| Compound | Space group | System | Functional | Remark | Electron affinity (EA) [eV] | experimental value |
|---|---|---|---|---|---|---|
| monoclinic ZrO2 | P21/c | (010) surface, 5.2 Å film | DFT (PBE) | - | 1.0 | ZrO2 (phase not stated): electron affinity = 2.5 eV |
| CdZnTe2 | I-42d | (110) surface, 6.7 Å film | HSE06 hybrid DFT | - | 3.4 | - |
| Bi<sub>4</sub>SeTe<sub>5</sub> | - | neutral Te vacancy defect (Vac<sub>Te</sub>) (site 2 of 3) in a sheet, simulation box of 20 atoms | HSE06+D3(BJ) | doubtful | 4.3 | - |
| rosiaite (PbSb<sub>2</sub>O<sub>6</sub>) | - | (11-20) surface plane, thickness t = 5.4 Å | HSE06 hybrid DFT | - | 4.0 | - |
| ecandrewsite (ZnTiO<sub>3</sub>) | - | (0001) surface plane, thickness t = 4.6 Å | r2SCAN meta-GGA | - | 2.9 | - |
| monoclinic ScGaO<sub>3</sub>(001) slab | C2/m | thickness t = 11.7 Å | DFT-LDA | - | 4.7 | - |
| trigonal ScAlN<sub>2</sub>(11-20) slab | P3m1 | thickness t = 10.0 Å | r2SCAN meta-GGA | - | 1.8 | - |
| ordered GaTe$_{0.25}$Se$_{0.25}$S$_{0.5}$ | - | sheet | r2SCAN meta-GGA | doubtful | 4.0 | - |
| InGaS3 | R32 | (10-10) surface, 5.6 Å film | DFT (PBE) | - | 4.5 | - |
| monoclinic Na<sub>3</sub>In<sub>2</sub>CoO<sub>6</sub>(010) slab | C2/m | thickness t = 4.7 Å | r2SCAN meta-GGA | - | 3.0 | - |
| Al2SeS | P3m1 | sheet, 1 layer | DFT-LDA | - | 4.3 | - |
| 1T-HfS2 | P-3m1 | sheet, 2 layers | optB86b-vdW | - | 5.3 | - |
| Hg2ZnTeS2 | Imm2 | (100) surface, 4.3 Å film | r2SCAN meta-GGA | - | 3.8 | - |
| rhombohedral InSe | - | nanosheet, 3-layer stack | PBE+D3(BJ) | - | 4.7 | InSe (layered, R3m): electron affinity = 4.45 eV (few layers) |
| PbSnS2 | Amm2 | (010) surface, 6.2 Å film | DFT (PBEsol) | - | 4.1 | - |
| NaCl-type CaTe(001) slab | - | thickness t = 9.4 Å | WC | - | 2.6 | CaTe (Fm-3m): electron affinity = 3.53 eV (temperature dependence of conductivity and thermionic emission) |
| trigonal In<sub>3</sub>GaN<sub>3</sub>As(11-20) slab | P3m1 | thickness t = 7.1 Å | HSE06 hybrid DFT | - | 4.4 | - |
| monoclinic Hf<sub>4</sub>ZrS<sub>10</sub> | C2/m | nanosheet, thickness 1 layer | PBE+D3(BJ) | - | 5.2 | - |
| tetragonal In<sub>3</sub>P<sub>2</sub>As(100) slab | I-4m2 | thickness t = 4.2 Å | PBE+D4 | - | 3.6 | - |
| half-Heusler LuPtBi(110) slab | - | thickness t = 9.2 Å | DFT (PBE) | - | 3.6 | - |
| Ge<sub>2</sub>TeSe | - | nanosheet | DFT (PBE) | - | 3.4 | - |
| SnSiO4 | P-421m | (100) surface, 9.1 Å film | DFT-LDA | - | 6.0 | - |
| trigonal Ga<sub>2</sub>AlSb<sub>3</sub>(11-20) slab | P3m1 | thickness t = 8.6 Å | HSE06@PBE | - | 3.8 | - |
| rhombohedral CdZn<sub>4</sub>S<sub>4</sub>Se(11-20) slab | R3m | thickness t = 5.8 Å | DFT (PBEsol) | - | 3.8 | - |
| C | Fd-3m | (111) surface, 18.6 Å film, hydrogen-capped | DFT (PBE) | - | 0.8 | - |
| trigonal MoSeTe | P-3m1 | nanosheet, 2-layer stack | r2SCAN meta-GGA | - | 4.5 | - |
| trigonal In<sub>2</sub>GaP<sub>2</sub>Sb(11-20) slab | P3m1 | thickness t = 6.4 Å | DFT (PBE) | - | 4.5 | - |
| MgTaNbO6 | P-421m | (100) surface, 9.5 Å film | vdW-DF-cx | - | 5.0 | - |
| rhombohedral Pb<sub>2</sub>SSe(10-10) slab | R-3m | thickness t = 6.1 Å | DFT (PBEsol) | - | 4.2 | - |
| HfO2 | P42/nmc | (100) surface, 3.6 Å film | HSE06@PBE | - | 1.6 | HfO2 (phase not stated): electron affinity = 2.5 eV |
| YScInN<sub>3</sub> | - | film, in (010) orientation,, film thickness ~7 Å, plane indexed on the ordered lattice, Ga replacing the outermost Y atoms | WC | - | 4.3 | - |
| monoclinic InGa<sub>4</sub>As<sub>3</sub>Sb<sub>2</sub>(010) slab | Cm | thickness t = 6.3 Å | DFT (PBEsol) | - | 4.7 | - |